DFT results

PBEsol gives InBP2 (R3m) (at 4.5 GPa) an a-axis length of 3.538 Å, a c-axis lattice parameter of 18.75 Å, a density of 4.597 g/cm³ and a ⟨d_NN⟩ of 2.092 Å.

PBE predicts that CaHfRu4Ge4 (C2/m) has an a-axis length of 10.64 Å, a b-axis length of 4.225 Å, a c-axis lattice parameter of 8.510 Å, a density of 8.662 g/cm³, a ⟨d_NN⟩ of 2.550 Å and an angle between the a and c axes of the conventional cell of 113.7 deg.

PBEsol gives Ga3AlP4 (Amm2) (at 6 GPa) an a-axis length of 3.774 Å, a b-axis length of 7.546 Å, a c-axis lattice parameter of 10.66 Å, a density of 3.938 g/cm³, a ⟨d_NN⟩ of 2.309 Å and a d_min(P–first shell) of 2.308 Å.

PBE gives CN3Nb2Ta2 (P4/mmm, no. 123) (pressurized to 8 GPa) an a-axis length of 4.401 Å, a c-axis lattice parameter of 4.396 Å, a density of 11.73 g/cm³ and a ⟨d_NN⟩ of 2.198 Å.

PBE+D3(BJ) predicts that nevskite (BiSe) has an a-axis length of 4.221 Å, a c-axis lattice parameter of 22.64 Å, a density of 8.212 g/cm³, a ⟨d_NN⟩ of 2.935 Å, a d_min(Se–first shell) of 2.871 Å and a longest Se bond length in the first coordination shell of 3.090 Å. Experimentally, it has a = 5.99 Å (298 K) and a density of 7.98 g/cm³.

PBE predicts that ordered TiSi0.5Ge0.5 (P2/m, no. 10) has an a-axis length of 2.875 Å, a b-axis length of 3.791 Å, a c-axis lattice parameter of 5.759 Å, a density of 5.288 g/cm³, a ⟨d_NN⟩ of 2.622 Å and an angle between the a and c axes of the conventional cell of 100.5 deg.

r2SCAN gives BaO3Pb (Imma, no. 74) (-0.5% uniaxial deformation along [100]) an a-axis length of 6.022 Å, a b-axis length of 8.554 Å, a c-axis lattice parameter of 6.138 Å, a density of 8.246 g/cm³, a ⟨d_NN⟩ of 2.277 Å and a d_min(Pb–first shell) of 2.174 Å. Experimentally, BaO3Pb (Imma) has a = 6.007, b = 8.476, c = 6.063 Å (diffraction, on the paper's own axes). Experimentally, unstrained BaO3Pb (perovskite type) has a density of 8.352 g/cm³ (X-ray cell volume).

PBEsol gives ordered Ga0.875Al0.125N (P3m1, no. 156) (-1% biaxial strain parallel to (0001)) an a-axis length of 3.141 Å, a c-axis lattice parameter of 20.75 Å, a density of 5.875 g/cm³, a ⟨d_NN⟩ of 1.923 Å, a d_min(Al–first shell) of 1.892 Å and a longest Al bond length in the first coordination shell of 1.906 Å.

PBE+D3(BJ) predicts that MoSTe (P3m1, no. 156) has an a-axis length of 3.320 Å, a c-axis lattice parameter of 25.72 Å, a density of 6.915 g/cm³, a ⟨d_NN⟩ of 2.539 Å, a d_min(Mo–first shell) of 2.414 Å and a longest Mo bond length in the first coordination shell of 2.712 Å.

PBE+D3(BJ) gives Nb2Se6Ta (C2/m, no. 12) (+3% biaxial strain parallel to (001)) an a-axis length of 18.43 Å, a b-axis length of 3.533 Å, a c-axis lattice parameter of 6.021 Å, a density of 7.120 g/cm³, a ⟨d_NN⟩ of 2.586 Å and a d_min(Nb–first shell) of 2.568 Å.

PBE gives Co3Cu3Sn2 (R-3m) an a-axis length of 4.296 Å, a c-axis lattice parameter of 20.71 Å, a density of 9.103 g/cm³ and a ⟨d_NN⟩ of 2.535 Å.

r2SCAN gives In3Ga2P2As3 (R3m) (at 2 GPa) an a-axis length of 4.092 Å, a c-axis lattice parameter of 50.44 Å, a density of 5.247 g/cm³, a ⟨d_NN⟩ of 2.463 Å, a d_min(As–first shell) of 2.484 Å and a longest As bond length in the first coordination shell of 2.613 Å.

rev-vdW-DF2 predicts that InAlSeTe (P3m1) has an a-axis length of 4.056 Å, a c-axis lattice parameter of 17.12 Å, a density of 4.744 g/cm³, a ⟨d_NN⟩ of 2.663 Å, a d_min(Se–first shell) of 2.561 Å and a longest Se bond length in the first coordination shell of 2.678 Å.

r2SCAN predicts that AsGa7Sb6 (R3m, no. 160) has an a-axis length of 4.294 Å, a c-axis lattice parameter of 73.56 Å, a density of 5.485 g/cm³ and a ⟨d_NN⟩ of 2.609 Å.

PBEsol gives ordered W0.5Mo0.5N (P-3m1, no. 164) an a-axis length of 2.832 Å, a c-axis lattice parameter of 5.694 Å, a density of 12.92 g/cm³ and a ⟨d_NN⟩ of 2.166 Å.

PBEsol gives GeSi2 (I-4m2, no. 119) (+1% biaxial strain parallel to (001)) an a-axis length of 3.942 Å, a c-axis lattice parameter of 16.40 Å, a density of 3.356 g/cm³, a ⟨d_NN⟩ of 2.392 Å, a d_min(Si–first shell) of 2.376 Å and a longest Si bond length in the first coordination shell of 2.412 Å.

PBEsol gives ordered Hf0.5Ti0.5O2 (C2, no. 5) an a-axis length of 5.487 Å, a b-axis length of 5.494 Å, a c-axis lattice parameter of 5.679 Å, a density of 6.399 g/cm³, a ⟨d_NN⟩ of 1.934 Å and an angle between the a and c axes of the conventional cell of 118.3 deg. Experiment gives Hf0.5Ti0.5O2 (Pbcn) a density of 7.21 g/cm³.

PBE predicts that α-LiFeO2-type InLiO2 (+2.4% biaxial strain parallel to (001)) has an a-axis length of 4.480 Å, a c-axis lattice parameter of 9.165 Å, a density of 5.552 g/cm³, a ⟨d_NN⟩ of 2.190 Å, a d_min(Li–first shell) of 2.243 Å and a longest Li bond length in the first coordination shell of 2.243 Å. Experimentally, unstrained InLiO2 (I41/amd) has a = 4.312, c = 9.342 Å (single crystal, diffraction).

PBE predicts that C54-Si2Ti (-1% uniaxial deformation along [001]) has an a-axis length of 4.818 Å, a b-axis length of 8.271 Å, a c-axis lattice parameter of 8.472 Å, a density of 4.094 g/cm³, a ⟨d_NN⟩ of 2.525 Å and a d_min(Ti–first shell) of 2.539 Å. Experimentally, Si2Ti (Fddd) has a = 4.8, b = 8.268, c = 8.552 Å (diffraction, on the paper's own axes). Experimentally, unstrained Si2Ti (orthorhombic, Fddd) has a density of 4.13 g/cm³ (X-ray density).

PBEsol gives FeMnNi2 (Pmmm, no. 47) (+1% biaxial strain parallel to (001)) an a-axis length of 2.508 Å, a b-axis length of 3.578 Å, a c-axis lattice parameter of 4.932 Å, a density of 8.562 g/cm³, a ⟨d_NN⟩ of 2.452 Å and a d_min(Mn–first shell) of 2.466 Å.

PBE predicts that Ni3Cu3Sn2 (Amm2) (-1.2% biaxial strain in the (100) plane) has an a-axis length of 4.355 Å, a b-axis length of 5.384 Å, a c-axis lattice parameter of 9.247 Å, a density of 9.255 g/cm³, a ⟨d_NN⟩ of 2.568 Å and a d_min(Ni–first shell) of 2.555 Å.

PBE+U predicts that CoLi2Mn3O8 (C2/m, no. 12) has an a-axis length of 10.00 Å, a b-axis length of 5.798 Å, a c-axis lattice parameter of 5.765 Å and an angle between the a and c axes of the conventional cell of 122.3 deg.

r2SCAN gives MoO6Te (P4/mbm, no. 127) an a-axis length of 5.212 Å, a c-axis lattice parameter of 7.558 Å, a density of 5.169 g/cm³ and a ⟨d_NN⟩ of 1.894 Å.

PBE predicts that CdMgSSe (P3m1) has an a-axis length of 4.209 Å, a c-axis lattice parameter of 13.70 Å, a density of 3.914 g/cm³, a ⟨d_NN⟩ of 2.535 Å, a d_min(Cd–first shell) of 2.569 Å and a longest Cd bond length in the first coordination shell of 2.672 Å.

PBEsol predicts that ordered ZnS0.75Se0.25 (P3m1, no. 156) (+0.5% biaxial strain parallel to (0001)) has an a-axis length of 3.854 Å, a c-axis lattice parameter of 12.53 Å, a density of 4.499 g/cm³, a ⟨d_NN⟩ of 2.337 Å, a d_min(Zn–first shell) of 2.319 Å and a longest Zn bond length in the first coordination shell of 2.440 Å.

PBEsol predicts that ordered Zr0.5Ti0.5N (P4/mmm, no. 123) has an a-axis length of 3.115 Å, a c-axis lattice parameter of 4.395 Å, a density of 6.505 g/cm³, a ⟨d_NN⟩ of 2.198 Å, a d_min(Ti–first shell) of 2.198 Å and a longest Ti bond length in the first coordination shell of 2.203 Å.

PBE predicts that LaO3Ti (P-3m1, no. 164) (pressurized to 10 GPa) has an a-axis length of 3.645 Å, a c-axis lattice parameter of 10.75 Å, a density of 6.301 g/cm³, a ⟨d_NN⟩ of 2.149 Å, a d_min(Ti–first shell) of 1.929 Å and a longest Ti bond length in the first coordination shell of 2.120 Å.

PBEsol gives Al2As3In2P (Cm, no. 8) (-1.6% uniaxial deformation along [010]) an a-axis length of 13.70 Å, a b-axis length of 4.045 Å, a c-axis lattice parameter of 7.174 Å, a density of 4.571 g/cm³, a ⟨d_NN⟩ of 2.462 Å and a d_min(P–first shell) of 2.402 Å.

PBE gives La2CrO4 (I4/mmm) an a-axis length of 3.900 Å, a c-axis lattice parameter of 12.42 Å, a density of 6.923 g/cm³ and a ⟨d_NN⟩ of 2.106 Å.

PBEsol predicts that chalcopyrite CuGaSe2 (I-42d) has an a-axis length of 5.590 Å, a c-axis lattice parameter of 11.12 Å, a density of 5.568 g/cm³ and a ⟨d_NN⟩ of 2.402 Å. As measured, it has a = 5.618 Å and a density of 5.56 g/cm³ (chalcopyrite).

rev-vdW-DF2 gives LiO2Sb (P4mm, no. 99) an a-axis length of 3.794 Å, a c-axis lattice parameter of 4.060 Å, a density of 4.565 g/cm³ and a ⟨d_NN⟩ of 1.997 Å.

r2SCAN predicts that Al2O6SrTi (R32, no. 155) (pressurized to 7.5 GPa) has an a-axis length of 5.137 Å, a c-axis lattice parameter of 12.70 Å, a density of 4.898 g/cm³, a ⟨d_NN⟩ of 1.899 Å, a d_min(O–first shell) of 1.808 Å and a longest O bond length in the first coordination shell of 1.969 Å.